First-principles data

alpha-BiB3O6 [C2, monoclinic]; DFT-PBE; volume 12.4 Å³/atom; vs lab value: volume 11.13 Å³/atom (diffraction)
rhombohedral Bi2Sb2S3Se3 [R3m, rhombohedral], at 1 GPa; PBE+D3(BJ); volume 25.2 Å³/atom
orthorhombic NbW2Mo2 [Fmmm, orthorhombic], +1% uniaxial strain along [100]; DFT-PBE; volume 16.4 Å³/atom
Cd2AsCl [P3m1]; optB86b-vdW; volume 29.5 Å³/atom
orthorhombic Nb2VPd7Ni2 [Pmmn, orthorhombic]; DFT-PBE; volume 14.7 Å³/atom
hexagonal Y2ScAlO6 [P-6m2, hexagonal], -0.5% biaxial strain in the (0001) plane; DFT (LDA); volume 12.1 Å³/atom
HfCrCSi [R3m], at 6 GPa; DFT (r2SCAN); volume 12.7 Å³/atom
In4TeSeS2 [P3m1]; PET-OMAD-S+D3(BJ) (machine-learned potential); volume 27.1 Å³/atom
HfZrMoN3 [Imm2]; MACE-MPA-0 (machine-learned potential); volume 12.0 Å³/atom
rocksalt LuS; PBE+D3(BJ); volume 18.6 Å³/atom; vs lab value: volume 19.12 Å³/atom (diffraction)
NaAgNb2O6 [R3]; WC; volume 12.1 Å³/atom
NbTi3O8 [C2/m]; revPBE; volume 11.2 Å³/atom
hexagonal WMoS4 [P-6m2, hexagonal], +2% uniaxial strain along [11-20]; PBE+D3(BJ); volume 17.6 Å³/atom
hexagonal TiWCP [P-6m2, hexagonal], -0.5% uniaxial strain along [0001]; DFT-PBEsol; volume 12.3 Å³/atom
monoclinic Si2GeO6 [C2, monoclinic]; DFT-PBEsol; volume 13.1 Å³/atom
CSi4 [C2/m]; PET-OMat-S (machine-learned potential); volume 16.0 Å³/atom